First-principles data

DFT-HSE06 gives the (11-20) surface of Mo3Ru2Ni in P-6m2 (6.8 Å film) a calculated band gap of 0.0 eV.
r2SCAN+SOC predicts that InGaAl3Sb5 in R3m has a calculated band gap of 0.3 eV.
DFT-HSE06 predicts that Pd4Au3Sn(100) in I4/mmm (d_slab = 6.3 Å) has a calculated band gap of 0.0 eV.
DFT-PBEsol predicts that ScPO4 in Cmcm has a calculated band gap of 3.4 eV. In experiments on ScPO4 (I41/amd), the band gap is 7.2 eV.
DFT-HSE06 predicts that a film, in (001) orientation, of BaMgS2 (approximately 9 Å thick, indexed in the unit cell of the ordered structure) has a calculated band gap of 3.2 eV.
rVV10 predicts that GeS in Cmcm has a calculated band gap of 0.0 eV. In experiments on GeS (Pnma), the band gap is 1.6 eV.
DFT-HSE06 gives the (100) surface of Ba2AgO4 in I4/mmm (10.3 Å film) a calculated band gap of 0.0 eV.
DFT-HSE06 predicts that ordered Zr0.5Ti1.5N(010) in Amm2 (d_slab = 10.4 Å) has a calculated band gap of 0.0 eV.
DFT-HSE06 predicts that Ag2CrO2 in P-3m1 has a calculated band gap of 0.0 eV.
r2SCAN+D3(BJ) predicts that K2CdSnS4(001) in I-42m (d_slab = 16.8 Å) has a calculated band gap of 0.5 eV. As measured, bulk K2CdSnS4 (monoclinic) has a band gap of 2.2 eV.
DFT-r2SCAN gives HfZr2N in Immm a calculated band gap of 0.0 eV.
HSE06+D3(BJ) gives InGaZnO4(11-20) in R3m (d_slab = 8.3 Å) a calculated band gap of 3.0 eV. When bulk InGaZnO4 (phase not stated) is measured, the band gap is 3.4 eV.